Calculated properties

Compound	Space group	Case	Method	Remark	Electron affinity [eV]	measured
BiSbSTe2	R3m	sheet, 1 layer	r2SCAN+rVV10	doubtful	4.3	-
rhombohedral BiSbSeTe2	R3m, rhombohedral	nanosheet, N = 2 layers	PBE+D3(BJ)	doubtful	4.6	-
rhombohedral AlGaPSb(11-20)	R3m, rhombohedral	4.2 Å thick	DFT-PBE	-	3.7	-
BiS2SbSe	-	nanosheet	DFT-HSE06	-	5.0	-
trigonal SSeW	P-3m1, trigonal	nanosheet, N = 3 layers	rev-vdW-DF2	doubtful	4.5	-
rhombohedral AsBiSeTe2	R3m, rhombohedral	nanosheet, 1L	optB86b-vdW	-	4.6	-
rhombohedral AlSSeTl(11-20)	R3m, rhombohedral	3.7 Å thick	DFT-PBEsol	-	4.1	-
monoclinic GeN2OSi(0 1 0)	Cm, monoclinic	7.5 Å thick	HSEsol	-	4.4	-
AlGa2N3	Imm2	(100) surface, 6.3 Å film	DFT-PBE	-	3.8	-
tetragonal BeLiP(1 0 0)	P4/nmm, tetragonal	7.2 Å thick	PBE+D3(BJ)	-	2.8	-
hexagonal MoTe2	-	nanosheet, N = 2 layers	HSE06@PBE	-	3.5	MoTe2 (P63/mmc): electron affinity 4.14 eV (film, 5.6 nm, UPS valence edge combined with the Tauc gap)
orthorhombic SSeSn2	Amm2, orthorhombic	nanosheet, N = 2 layers	rev-vdW-DF2	doubtful	3.7	-
beta-N4Si3(0001)	-	5.8 Å thick	PBE0@PBE	-	3.0	N4Si3 (amorphous): electron affinity 2.1 eV
Ge2O3Se5Sn2	-	nanosheet	DFT-HSE06	-	5.3	-
monoclinic AlO4P(0 0 1)	P21, monoclinic	4.5 Å thick	DFT-PBE	-	2.7	-
monoclinic Bi4Sb2Te9	C2/m, monoclinic	nanosheet, 1L	PBE+D3(BJ)	-	4.3	-